Computed values

When tetragonal Rh₅SiZr in P4/mmm, tetragonal is calculated with r2SCAN, the free-carrier plasma energy without interband screening is 4.92 eV, the minimum unscreened ħω_p over polarizations is 4.63 eV, the lowest plasmon energy is 21.89 eV, the quasi-static Q_LSPR (−ε1/ε2) at 633 nm is 0.06, the solar absorptance of an opaque sample is 38 % and the daylight transmission at 10 nm thickness is 22 %.
When monoclinic IrPdZn₄ in C2/m, monoclinic is calculated with r2SCAN, the 5d-projected local density of states at the Fermi level per eV per iridium atom is 0.45, the 4d-projected local density of states at the Fermi level per eV per palladium atom is 0.15 and the 3d-projected local density of states at the Fermi level per eV per zinc atom is 0.009.
We ran r2SCAN on Ca3C3Br2 in Cmcm and found that its theoretical minimum direct energy gap is 1.62 eV.
We ran r2SCAN on trigonal Ni₃TiZn₂ in P3̄m1, trigonal and found that its elastic modulus c11 is 290 GPa, its elastic modulus c12 is 132 GPa, its elastic modulus c13 is 96.2 GPa, its elastic modulus c33 is 327 GPa, its elastic modulus c44 is 47.8 GPa and its elastic modulus c14 is 42.9 GPa.
We ran r2SCAN+rVV10 on monoclinic Br₂MgMnS₄Sb₂ in C2/m, monoclinic and found that its electron effective mass parallel to the layers is 0.38 m0, its electron DOS effective mass is 1.6 m0, its effective density of states in the conduction band at 300 K is 5.3e+19 cm⁻³, its spacing of the two lowest conduction bands in the spin channel of the CBM is 0.03 eV, its hole effective mass is 3.3 m0 and its hole eff. mass (in-plane) is 3.6 m0.
We ran r2SCAN on orthorhombic InLa₂Pd₂ in Immm, orthorhombic and found that its mean atoms-in-molecules (AIM) basin volume for La is 23.4 Å^3, its mean atoms-in-molecules (AIM) basin volume for Pd is 24.3 Å^3 and its mean atoms-in-molecules (AIM) basin volume for In is 27.4 Å^3.
When monoclinic Cl₈Na₂Sn₃ in C2/m, monoclinic is calculated with r2SCAN+rVV10, the valence-band separation Ev1 − Ev2 is 0.27 eV.
When monoclinic HKS in P2₁/m, monoclinic is calculated with r2SCAN, the principal component of the electric field gradient at the potassium site is 0.143 ×10²¹ V/m², the ηQ(K) is 0.62, the magnitude of the K quadrupole coupling constant is 0.209 MHz, the highest NQR transition frequency for K is 0.111 MHz, the principal component of the electric field gradient at the hydrogen site is 2.28 ×10²¹ V/m² and the ηQ(H) is 0.00.
We ran r2SCAN on rhombohedral IKO₃ in R3c, rhombohedral and found that its first-order pressure coefficient of the electronic gap is -89.3 meV/GPa, its theoretical band gap volume deformation potential is 2.15 eV, its theoretical rate of change of the minimum vertical gap with the natural logarithm of volume is 2.15 eV and its bulk modulus under hydrostatic loading is 24.1 GPa.
When Cs2TlRhBr6 in Fm-3m is calculated with r2SCAN+rVV10, the principal component of the electric field gradient at the cesium site is 0.00 ×10²¹ V/m², the principal component of the electric field gradient at the thallium site is 0.00 ×10²¹ V/m², the principal component of the electric field gradient at the rhodium site is 0.00 ×10²¹ V/m², the principal component of the electric field gradient at the bromine site is 40.7 ×10²¹ V/m², the ηQ(Br) is 0.00 and the magnitude of the Br quadrupole coupling constant is 304 MHz.
When tetragonal FePt₄ in I4/m, tetragonal is calculated with r2SCAN, the ε″ (interband, 0.5 eV) is 89, the ε″ (interband, 0.75 eV) is 59, the ε″ (interband, 1 eV) is 55, the ε″ (interband, 1.25 eV) is 62, the ε″ (interband, 1.5 eV) is 52 and the ε″ (interband, 2 eV) is 33.
When orthorhombic NbO₆RbW in Imma, orthorhombic is calculated with r2SCAN, the magnitude of the Nb quadrupole coupling constant is 43.6 MHz, the highest NQR transition frequency for Nb is 7.15 MHz, the principal component of the electric field gradient at the tungsten site is 13.6 ×10²¹ V/m² and the ηQ(W) is 0.37.
We ran r2SCAN on hexagonal NiTe₂Zr₆ in P6̄2m, hexagonal and found that its incompressibility is 121 GPa.
When monoclinic Br₆Li₃Lu in C2, monoclinic is calculated with r2SCAN+rVV10, the formation energy from the elements is -1.86 eV atom⁻¹.
We ran r2SCAN on tetragonal Sc₅Se₄Zn in I4/m, tetragonal and found that its absorption cross section per particle volume (C_abs/V) for a small sphere immersed in water, 400 to 700 nm is 28 μm²/μm³ and its absorption cross section per particle volume (C_abs/V) for a small sphere immersed in water, 700 to 1350 nm is 8.0 μm²/μm³.
We ran r2SCAN on HfZrFeRu in F-43m and found that its Ru 4d orbital occupancy per atom is 7.4 and its occupied Ru 4d band centre relative to EF is -2.76 eV.
When monoclinic As₄Rb₄Sr₂Ti in Cc, monoclinic is calculated with r2SCAN+rVV10, the E_hull is 0.0 meV atom⁻¹, the cohesive energy is 3.14 eV atom⁻¹ and the theoretical density is 3.88 g/cm^3.
We ran r2SCAN on AgP4N7 in Pmn21 and found that its mean Bader effective charge QB of Ag is 0.70 e, its mean Bader effective charge QB of P is 3.63 e and its mean Bader effective charge QB of N is -2.18 e.
Measurements on Bi2HgS4 (C2/m) find a band gap of 1.41 eV (powder, diffuse reflectance). We ran HSE06 on grumiplucite (Bi₂HgS₄) and found that its theoretical minimum direct energy gap is 1.70 eV, its theoretical band-gap energy (incl. SOC) is 1.34 eV and its theoretical lowest direct bandgap including spin-orbit interaction is 1.34 eV.
We ran r2SCAN+rVV10 on orthorhombic HS₂Sb in Pnma, orthorhombic and found that its valence-band separation Ev1 − Ev2 is 0.02 eV.
When orthorhombic AlB₂Sc₂ in Cmmm, orthorhombic is calculated with r2SCAN, the incompressibility is 128 GPa.
We ran r2SCAN on ZrNbGa in I4/mmm (remark: metallic, and in good metals electrons carry most of the heat) and found that its bulk-to-shear modulus ratio is 2.85, its longitudinal wave velocity is 5.24 km/s, its S-wave velocity VS is 2.56 km/s, its mean acoustic wave velocity is 2.88 km/s, its θ_Debye is 322 K and its glass limit of κ_lat is 0.81 W/(m·K).
When monoclinic AsIr₂La₆Se₃ in C2/m, monoclinic is calculated with r2SCAN+rVV10, the volume per atom is 28.1 Å3/atom.
We ran r2SCAN on monoclinic Cr₃P₄Pd in Pm, monoclinic (remark: metallic, and in good metals electrons carry most of the heat) and found that its bulk-to-shear modulus ratio is 1.38, its longitudinal wave velocity is 5.81 km/s, its S-wave velocity VS is 3.52 km/s, its mean acoustic wave velocity is 3.89 km/s, its θ_Debye is 481 K and its glass limit of κ_lat is 1.2 W/(m·K).